Within HSE06+BSE, B1 AlN (-3.6% biaxial strain in the (001) plane) is found to have a refractive index at 589 nm with excitons of 2.344. In the lab, unstrained AlN (wurtzite, P63mc) shows a refractive index of 2.15 (300 K, infrared).

wurtzite InP (+3% shear strain between [11-20] and [0001]) was studied in HSE (remark: without LO-TO splitting), where its top optical phonon equals 336 cm⁻¹. In the lab, unstrained InP (zincblende, F-43m) shows a highest zone-centre phonon of 308.2 cm⁻¹ (4.2 K, quoted from earlier work).

Within HSE, TaFeIr$_{2}$ (space group I$\bar{4}$m2, No. 119) (remark: not the ground state) is found to have a lowest optical phonon at the zone centre (negative if imaginary) of 108.6 cm⁻¹.

PdNi2Ga (space group P4/mmm) (-1.6% biaxial strain in the (110) plane) was studied in GGA-PBEsol, where its calculated band gap equals 0.00 eV.

Within SCAN, In$_{4}$N$_{2}$PBi (space group P3m1, No. 156) (remark: doubtful: it includes the strain energy of another functional's geometry) is found to have an energy of formation of 0.09 eV per atom.

SnGeHgO$_{2}$Cl$_{2}$ (space group Cm, No. 8) was studied in GGA-PBEsol (remark: doubtful), where its calculated band gap equals 1.74 eV.

BaPtZnIn (space group R3m) was studied in PET-OMAD-S (machine-learned potential), where its energy of formation equals -0.51 eV per atom.

Within DFT-LDA, TiSnO$_{4}$ (space group I$\bar{4}$m2, No. 119) is found to have an energy of mixing from TiO2 and SnO2 in the I41/amd structure of 41.72 meV/atom.